Simulation summary

- TiNbV₄ [F4̄3m]: PET-OMat-S (machine-learned potential) average volume per atom 15.1 Å³ per atom
- silver aluminium selenide (AgAlSe₂) [R3̄m]: r2SCAN+D3(BJ) average volume per atom 19.6 Å³ per atom; vs lab value: AgAlSe2 (I-42d): volume 23.83 Å³/atom (diffraction)
- CdTiTeO₆ [P312]: HSE06 lowest zone-centre optic mode frequency (negative when imaginary) 94.06 1/cm
- Sc₂TiGaC [P4/mmm]: PBEsol E_form -0.68 eV atom⁻¹
- hafnium(IV) nitride (Hf₃N₄) [C2/m], -0.75% biaxial strain in the (001) plane: HSE06 theoretical minimum direct band gap 1.904 eV; vs lab value: unstrained Hf3N4 (cubic Th3P4 type, I-43d): band gap 1.8 eV (nearly direct; spectroscopy combined with theory, soft X-ray spectroscopy)
- zinc-blende copper(I) bromide, at 0.5 GPa: AM05 average volume per atom 21.8 Å³ per atom; vs lab value: CuBr (F-43m) at ambient pressure: volume 23.03 Å³/atom (diffraction)
- CsSiO₆I [P312]: r2SCAN E_form -1.51 eV atom⁻¹
- SrAlO₃ [Pm3̄m]: PBEsol D(E) averaged from about 0.2 eV below to about 0.2 eV above EF 0.774 states/eV per atom
- La₂AlSi₂ [Immm]: PET-OMAD-S (machine-learned potential) (remark: without LO-TO splitting) highest optical phonon frequency at Γ 311 1/cm
- TaCo₂Al [P4/mmm]: PET-OMat-S (machine-learned potential) second-order elastic constant C44 99.91 GPa, Poisson's ratio (Voigt–Reuss–Hill average) 0.314, longitudinal wave speed cL in a polycrystal 5.335 km/s, speed of sound (shear waves, polycrystal) 2.778 km/s, elastic Debye temperature θD 394.6 K
- Nb₇Mo [I4/mmm]: PBEsol incompressibility 192 GPa
- MoVS2Se2 [P3m1], at 2 GPa: rVV10 lowest zone-centre optic mode frequency (negative when imaginary) 31.73 1/cm
- HfTiNi₄ [F4̄3m]: HSE12s average volume per atom 12.8 Å³ per atom
- LiSnAs [R-3m], -2% biaxial strain in the (10-10) plane: SOGGA elastic strain energy 4.868 meV atom⁻¹, average of the two in-plane principal stresses (tension taken as positive) -1.814 GPa
- tin disulfide (SnS₂) [Pnnm], on the lattice of PbS2: PET-MAD-S 1.6 (machine-learned potential) (remark: without LO-TO splitting) highest optical phonon frequency at Γ 470 1/cm; vs lab value: unstrained SnS2 (P-3m1): highest zone-centre phonon 339 cm⁻¹ (single crystal, room-temperature far-infrared reflectivity)
- Cs2Ga2Br5Cl [P1]: PBEsol (remark: doubtful) hole effective mass (harmonic mean over directions) 1.579 mₑ
- Na₂TlInBr₄ [P2/m]: r2SCAN+SOC average volume per atom 31.3 Å³ per atom
- antifluorite dicalcium germanide, -0.75% biaxial strain in the (001) plane: LC-ωPBE theoretical minimum direct band gap 5.035 eV
- CsKTl₂Pb₂ [P4mm]: LDA second-order elastic constant C44 4.41 GPa, Poisson's ratio (Voigt–Reuss–Hill average) 0.329, longitudinal wave speed cL in a polycrystal 1.846 km/s, speed of sound (shear waves, polycrystal) 0.932 km/s, elastic Debye temperature θD 93.93 K
- In₅GaSb₅As [P3m1]: MACE-MPA-0 (machine-learned potential) lowest zone-centre optic mode frequency (negative when imaginary) 22.71 1/cm
- Ba2ZnH6 [P-3m1], +1.2% biaxial strain in the (0001) plane: r2SCAN average volume per atom 13.6 Å³ per atom
- CaMnAs [P4/nmm]: r2SCAN+D3(BJ) (remark: doubtful; without LO-TO splitting) highest optical phonon frequency at Γ 231 1/cm
- TaAlW₂ [Fm3̄m]: r2SCAN E_form 0.12 eV atom⁻¹
- TiGeO₄ [I4̄m2], -1.2% biaxial strain in the (110) plane: HSE06 (remark: without LO-TO splitting) highest optical phonon frequency at Γ 778 1/cm